Calculated properties

r2SCAN meta-GGA run on K₂CdSiTe₄ (space group Fmm2), +2.25% isotropic strain within the (010) plane finished: hole conductivity effective mass (directional harmonic mean) = 0.653 mₑ, elastic strain energy = 4.636 meV atom⁻¹, mean biaxial stress (tension positive) = 0.953 GPa
DFT-LDA run on ZrS₃ (space group Cmcm), +1.5% uniaxial strain parallel to [001] finished: hole conductivity effective mass (directional harmonic mean) = 2.147 mₑ [expt.: unstrained ZrS3 (P21/m): hole mass 0.87 m_e (along b, nano-ARPES)]
DFT (PBEsol) run on OsTlBr₆ (space group R-3m), +1.5% uniaxial strain parallel to [11-20] (remark: doubtful) finished: hole conductivity effective mass (directional harmonic mean) = 1.209 mₑ
DFT (PBEsol) run on HfZr₂S₄Se₂ (space group P-3m1) finished: hole conductivity effective mass (directional harmonic mean) = 0.297 mₑ
DFT (PBEsol) run on Cd₄GeSiO₈ (space group P2/m), (010) biaxial strain, ε_∥ = +2.4%, ε_⊥ = 0 (remark: doubtful: two programs disagree under PBEsol) finished: hole conductivity effective mass (directional harmonic mean) = 2.027 mₑ
rev-vdW-DF2 run on Br₃F (space group Cmc2₁), under 4 GPa pressure finished: hole conductivity effective mass (directional harmonic mean) = 1.397 mₑ
r2SCAN meta-GGA run on YH₃ (space group Pmmn) finished: hole conductivity effective mass (directional harmonic mean) = 0.464 mₑ
optPBE-vdW run on GeBiSe3 (space group R-3) finished: hole conductivity effective mass (directional harmonic mean) = 0.335 mₑ
r2SCAN meta-GGA run on Sc₆WO₁₂ (space group R-3), under 1.5 GPa pressure finished: hole conductivity effective mass (directional harmonic mean) = 1.150 mₑ
TM run on C₁₀H₄Cl₂N₄S₄ (space group P2₁/c) finished: hole conductivity effective mass (directional harmonic mean) = 0.952 mₑ
SCAN run on KAlSnPbO₆ (space group R3) (remark: doubtful) finished: hole conductivity effective mass (directional harmonic mean) = 3.554 mₑ
DFT (PBEsol) run on Pb₅Ge₃O₈ (space group Cm) finished: hole conductivity effective mass (directional harmonic mean) = 1.367 mₑ
optB88-vdW run on CdZrF₆ (space group Cmme) finished: hole conductivity effective mass (directional harmonic mean) = 2.529 mₑ
r2SCAN+D3(BJ) run on GaS (space group R-3m), +1.2% uniaxial strain parallel to [11-20] finished: hole conductivity effective mass (directional harmonic mean) = 0.455 mₑ, elastic strain energy = 0.960 meV atom⁻¹, uniaxial normal stress (compression negative) = 1.271 GPa
r2SCAN meta-GGA run on Sr₂Ca₂SiGe (space group Imma), +3% isotropic strain within the (001) plane finished: hole conductivity effective mass (directional harmonic mean) = 0.578 mₑ, elastic strain energy = 7.605 meV atom⁻¹, mean biaxial stress (tension positive) = 1.254 GPa
r2SCAN meta-GGA run on wurtzite ZnTe (space group P63mc), -1.5% biaxial strain in the (11-20) plane finished: hole conductivity effective mass (directional harmonic mean) = 0.306 mₑ, elastic strain energy = 4.056 meV atom⁻¹, mean biaxial stress (tension positive) = -1.482 GPa [expt.: unstrained ZnTe (phase not stated): hole mass 0.6 m_e (directional geometric average mass)]
DFT (PBEsol) run on brannerite-type ZnV2O6 (space group C2/m), +1% uniaxial strain along [001] finished: hole conductivity effective mass (directional harmonic mean) = 1.268 mₑ
DFT-LDA run on SiH₄ (space group I-43m), -2.4% isotropic strain within the (111) plane finished: hole conductivity effective mass (directional harmonic mean) = 0.854 mₑ, elastic strain energy = 1.483 meV atom⁻¹, mean biaxial stress (tension positive) = -0.718 GPa
DFT (PBEsol) run on CaSc₂O₄ (space group Fd-3m) finished: hole conductivity effective mass (directional harmonic mean) = 1.517 mₑ, arithmetic mean of the Voigt and Reuss shear moduli = 50.77 GPa, VRH-averaged elastic modulus E = 136.3 GPa, elastic constant C11 = 181.6 GPa, elastic constant C12 = 124.8 GPa
r2SCAN meta-GGA run on Mg4Hg2S5Se (space group P3m1) finished: hole conductivity effective mass (directional harmonic mean) = 0.326 mₑ
DFT (PBEsol) run on Mg4ZnCdO6 (space group C2), +2% uniaxial strain along [010] finished: hole conductivity effective mass (directional harmonic mean) = 0.928 mₑ, elastic strain energy = 2.699 meV atom⁻¹, uniaxial normal stress (compression negative) = 4.466 GPa
r2SCAN meta-GGA run on HfZr₃O₈ (space group P1), +1.5% isotropic strain within the (001) plane finished: hole conductivity effective mass (directional harmonic mean) = 1.790 mₑ, elastic strain energy = 6.755 meV atom⁻¹, mean biaxial stress (tension positive) = 6.673 GPa
DFT (PBEsol) run on In₃Al₂P₃As₂ (space group R3m), under 4 GPa pressure finished: hole conductivity effective mass (directional harmonic mean) = 0.200 mₑ
DFT (PBEsol) run on Li₉BiSb₂ (space group Immm), (001) biaxial strain, ε_∥ = +1.5%, ε_⊥ = 0 finished: hole conductivity effective mass (directional harmonic mean) = 0.262 mₑ, elastic strain energy = 2.130 meV atom⁻¹, mean biaxial stress (tension positive) = 1.255 GPa